First-principles data

LiBa$_2$BiSe (P6$_3$/mmc); r2SCAN meta-GGA; energy of formation -1.56 eV/atom
Ti$_8$CrB$_{18}$ (P6/mmm); r2SCAN meta-GGA (remark: the magnetic order is undecided); largest atomic moment 1.74 μB; magnetisation 0.09 T; size of the spin polarisation at Fermi level 33 %; lead of parallel spins over the best other order 1 meV per magnetic atom
ZrNiAs (Pnma); DFT (PBEsol); volume 15.0 Å³/atom
SrCa$_2$ONF (Pnma); HSE06 hybrid DFT; energy of formation -2.23 eV/atom
CuReO$_4$ (P$\bar{4}$3m); r2SCAN+U+rVV10; energy of formation -1.48 eV/atom
HfPt$_5$Sn (P4/mmm); DFT-LDA; shear modulus 88 GPa; Young's modulus 233 GPa
NaMn2FeO6 (C2/m); r2SCAN+U; calculated band gap 1.91 eV
CaGeSi (R$\bar{3}$m); r2SCAN+rVV10; mean surface energy of the equilibrium shape 0.97 J/m²; share of the equilibrium shape on its main form of face 47 %; flatness of the equilibrium shape 1; elongation of the equilibrium shape 1.12; sphericity of the equilibrium shape 0.92; formation energy of a 5 nm particle -0.319 eV per atom
Ta$_4$Nb$_3$C$_6$ (R3), (12$\bar{3}$2) slab; r2SCAN meta-GGA; surface energy 1.89 J/m2
NiGe(OH)$_6$ (P2$_1$); r2SCANh; calculated band gap 5.11 eV
Ba$_2$YTaO$_6$ (I4/m); HSE06 hybrid DFT; calculated band gap 5.08 eV; vs observed: Ba2YTaO6 (Fm-3m): band gap = 4.6 eV (powder, diffuse reflectance)
Sc$_2$Ru$_3$Si (P6$_3$/mmc); r2SCAN meta-GGA (remark: the magnetic order is undecided); net moment 0.30 μB/atom
WTeO6 (R-3); r2SCAN+rVV10; density 7.15 g/cm³; energy above competing phases 17 meV/atom; cohesive energy 5.14 eV/atom
NaNi$_{17}$CuIn$_{36}$Sn$_5$ (P1); DFT (PBEsol); calculated band gap 0.00 eV
Li$_2$Ca$_6$Mg$_3$ZrS$_{12}$ (C2/m); r2SCAN+rVV10; volume 20.1 Å³/atom
In3Se4 (R-3m); r2SCAN+rVV10; volume 26.5 Å³/atom
Ca$_2$GeSiN$_4$ (I$\bar{4}$), (110) slab; band alignment in G0W0 (on r2SCAN's bands); ionisation energy by G0W0 at the most stable face 5.82 eV; electron affinity by G0W0 at the most stable face 0.37 eV
NbGa$_2$Al (I$\bar{4}$m2); r2SCAN+rVV10; bulk modulus 142 GPa
Sr$_4$As$_2$O (I4/mmm), (110) slab; r2SCAN meta-GGA; surface energy 0.64 J/m2
Hf$_2$PbB$_3$ (P$\bar{3}$m1); r2SCAN meta-GGA; net moment 0.00 μB/atom
monoclinic Ba$_2$TiO$_4$; r2SCAN+rVV10; volume 17.5 Å³/atom; vs observed: volume = 17.61 Å³/atom (diffraction)
YBi3O6 (P21); r2SCAN meta-GGA; volume 17.2 Å³/atom
Ba5Ag6C32 (P2/m); r2SCAN meta-GGA; bulk modulus 91 GPa
InSn2Te2Br (P21/m); r2SCAN+rVV10; calculated least direct gap 0.64 eV